{"compound": "Ga4Au3Sr2Sb", "space_group": "C222, #21", "system": "Zn_Ga center (site 1 of 3), 1-in-12 replacement", "method": "r²SCAN", "lattice constant a [Å]": 6.342, "lattice constant b [Å]": 6.404, "lattice constant c [Å]": 10.97, "mean distance from the doped site to its 4 nearest neighbours [Å]": 2.633, "change in volume per atom [%]": -0.080}
{"compound": "SnNiLa3(10-10) slab", "space_group": "P63/mmc, #194", "system": "12.8 Å thick film", "method": "r2SCAN+rVV10", "surface energy [J/m2]": 0.8}
{"compound": "rhombohedral KNbO3", "space_group": "R3m", "method": "HSE", "volume [Å³/atom]": 13, "observed": "KNbO3 (P4mm): volume 12.98 Å³/atom (diffraction)"}
{"compound": "GaTi3N", "space_group": "P4/mbm, #127", "method": "r²SCAN", "lattice constant a [Å]": 5.650, "lattice constant c [Å]": 4.280, "density [g/cm³]": 5.527, "mean distance to the nearest neighbour [Å]": 2.185, "shortest distance between two atoms [Å]": 2.031}
{"compound": "WTa2B2", "space_group": "P4/mbm, #127", "method": "WC", "remark": "doubtful: it includes the strain energy of another functional's geometry", "formation energy [eV/atom]": -0.7}
{"compound": "CuCo4Ru2", "space_group": "P3m1, #156", "method": "GGA-PBEsol", "formation energy [eV/atom]": 0.1}
{"compound": "Rh4Co5", "space_group": "I4/mmm", "system": "(110) surface, 10.8 Å film", "method": "r²SCAN", "magnetic moment [μB/atom]": 1.6}
{"compound": "Ti2Hf3C2N3", "space_group": "R-3m, #166", "system": "Vac_Hf^{0} center (next to 6 N), relative to the pure elements, supercell of 40 atoms", "method": "r2SCAN+rVV10", "formation energy [eV]": 2.5}
{"compound": "stannic sulfide", "space_group": "R-3m, #166", "method": "r2SCAN+D3(BJ)", "lattice constant a [Å]": 3.661, "lattice constant c [Å]": 53.57, "observed": "a = 3.64, c = 53 Å (rhombohedral R-3m)"}
{"compound": "Fe2LiKCs4F12", "space_group": "R-3m, #166", "system": "Ti_Fe center, 1-in-4 replacement", "method": "r²SCAN", "lattice constant a [Å]": 6.359, "lattice constant c [Å]": 30.88, "mean distance from the doped site to its 6 nearest neighbours [Å]": 1.917, "change in volume per atom [%]": 0.730}
{"compound": "TiAg5", "space_group": "P4/mmm", "method": "optB88-vdW", "density of states within about 0.4 eV of the Fermi level [states/eV per atom]": 0.654}
{"compound": "AlIn6P3As4", "space_group": "Cm, #8", "method": "GGA-PBEsol", "density of states within about 0.4 eV of the Fermi level [states/eV per atom]": 0.445}